Calculated properties

According to AM05, AlB2-type HfB2 (space group P6/mmm) (+2% uniaxial strain along [0001]) has a computed E_gap of 0.0 eV. Experiment gives unstrained HfB2 (P6/mmm) a band gap of 0 eV (a metal, no gap). According to PET-OMat-S (machine-learned potential), Ti3SbTe6 (space group R-3) has a ΔEf of -0.5 eV per atom. At the LAK level, lead tungsten oxide (space group I4_1/amd) shows a volume per atom of 18 Å³/atom. When PbWO4 (I41/a) is measured, the volume is 14.87 Å³/atom (1 K, diffraction). At the r2SCAN level, Nb5B6 (space group Cmmm) ((001)-plane biaxial strain: -0.5%) shows a volume per atom of 11 Å³/atom. According to PBEsol, MoRuCoAl (space group Pmmm) (fixed TaRuCoAl cell) has a net magnetic moment μ of 0.4 μ_B/atom. According to rMS-RPBEl, PtCu6 (space group R-3) has a N(E) within ~0.2 eV of EF of 0.312 states/eV per atom. At the MACE-MPA-0 (machine-learned potential) level, MoFe3 (space group Pm-3m) shows a compression modulus of 173 GPa. According to LDA, C10H10Br2CdN6O2 (space group P-1) (fixed C10H10Cl2CdN6O2 cell) has a computed min. direct gap of 1.923 eV. At the M06-HF level, Al2PSb (space group Ama2) shows a computed E_gap of 5.3 eV. According to PBEsol, In2MoO6 (space group I-42m) has a computed E_gap of 2.0 eV. At the MVS level, Pb4Cd4S7Se (space group P3m1) shows a computed min. direct gap of 1.633 eV. According to MACE-MPA-0 (machine-learned potential), Rh7Sn3 (space group C2/m) (remark: without LO-TO splitting) has a maximum zone-center phonon frequency (no LO-TO splitting) of 209 cm⁻¹. According to rVV10, C3Se8 (space group P-1) (at 1 GPa) has a CBM effective mass of 1.12 m₀. According to PET-OMat-S (machine-learned potential), V3NbAl2N2 (space group P3m1) ((11-20)-plane biaxial strain: -1.5%) has an E(ε) − E(0) of 6.445 meV per atom and an average in-plane normal stress (+ tensile, − compressive) of -5.472 GPa. According to PET-OMat-S+D3(BJ) (machine-learned potential), C5H8F4N2O (space group C2/c) (at p = 0.5 GPa) (remark: without LO-TO splitting) has a maximum zone-center phonon frequency (no LO-TO splitting) of 3059 cm⁻¹. According to r2SCAN+SOC, Li2Ga2SiS6 (space group Cc) has a hole effective mass (harmonic mean over directions) of 0.952 m₀.